Calculated properties

Fe11Ni9Si12 (space group Amm2)
functional: PBEsol
atomic volume: 10.9 Å³/atom

Y2TiFe6Os3B6 (space group R-3m)
functional: r2SCAN
atomic volume: 11.8 Å³/atom

ZnBe3Mo4N8 (space group R3m)
functional: PBEsol
atomic volume: 9.1 Å³/atom

NiFe2O4 (space group I2_12_12_1)
functional: HSE06
atomic volume: 10.4 Å³/atom

Cu2Ge2Te3 (space group P3_2)
functional: r²SCAN+rVV10
atomic volume: 25.9 Å³/atom

Fe3TcO8 (space group C2)
functional: r2SCAN
atomic volume: 10.6 Å³/atom

Mo11Si5 (space group I422), no spin
functional: r2SCAN
atomic volume: 14.7 Å³/atom

Nb2O5 (space group C2/c)
functional: r²SCAN+rVV10
atomic volume: 9.8 Å³/atom
measured: Nb2O5 (I4/mmm): volume = 14.29 Å³/atom (diffraction)

SrCuF4 (space group I4/mcm)
functional: r²SCAN+U
atomic volume: 14.1 Å³/atom
measured: volume = 14.16 Å³/atom (diffraction)

RbInGeCl6 (space group P-1)
functional: r2SCAN
atomic volume: 29.7 Å³/atom

PtSnS3 (space group R3m)
functional: rev-vdW-DF2
atomic volume: 20.8 Å³/atom

ZrTiMn3Ni (space group R3)
functional: r2SCAN
atomic volume: 15.0 Å³/atom

CuZnMnGaO4 (space group I-4)
functional: r²SCAN+U
atomic volume: 12.2 Å³/atom

Fe3Rh (space group Fm-3m)
functional: r2SCAN
atomic volume: 12.6 Å³/atom

BaAg3P (space group P3)
functional: r2SCAN
atomic volume: 23.0 Å³/atom

B2 RuAl
functional: r2SCAN
atomic volume: 13.3 Å³/atom
measured: volume = 13.39 Å³/atom (diffraction)